First-principles data

Q: What does r²SCAN give for Al3AsBPSb2 in #38?
A: The atomic volume is 22.9 A^3/atom.

Q: What does r2SCAN+SOC give for Al2CdW in #139?
A: The atomic volume is 16.2 A^3/atom.

Task: estimate the LDA result for Pb2Zr in #63.
Answer: atomic volume 24.3 A^3/atom

Q: What does AM05 give for Nb2VW3 in #123?
A: The atomic volume is 15.7 A^3/atom.

Q: What does non-SCC DFTB (tight binding) give for alpha-cristobalite silica (+1% (110) biaxial strain)?
A: The atomic volume is 13.8 A^3/atom.
Measurements on unstrained SiO2 (P41212) find a volume of 14.27 Å³/atom (diffraction).

Task: estimate the LAK result for CsN2P in #227.
Answer: atomic volume 14.0 A^3/atom

Task: estimate the GGA-PBEsol result for AgORb5STe in #99.
Answer: atomic volume 39.2 A^3/atom

Q: What does GGA-PBEsol give for CoNbO6V in #1?
A: The atomic volume is 11.3 A^3/atom.

Task: estimate the LDA result for bcc niobium (-2% (001) biaxial strain).
Answer: atomic volume 17.0 A^3/atom
Experiment gives unstrained Nb (Im-3m) a volume of 18.56 Å³/atom (diffraction).

Q: What does r²SCAN give for IrRuSc2 in #65?
A: The atomic volume is 16.4 A^3/atom.

Q: What does GGA-PBEsol give for chalcopyrite cadmium silicon phosphide?
A: The atomic volume is 21.0 A^3/atom.

Task: estimate the HSE result for CuInZr in #216.
Answer: atomic volume 19.9 A^3/atom

Task: estimate the HSE result for CPbSi4 in #44.
Answer: atomic volume 19.1 A^3/atom

Task: estimate the GGA-PBEsol result for HfZrVN3 in P-6m2.
Answer: atomic volume 10.5 A^3/atom

Task: estimate the GGA-PBEsol result for Ba2GaO6Sb in #225.
Answer: atomic volume 13.0 A^3/atom

Task: estimate the optB88-vdW result for CdPbF6 in R-3.
Answer: atomic volume 15.5 A^3/atom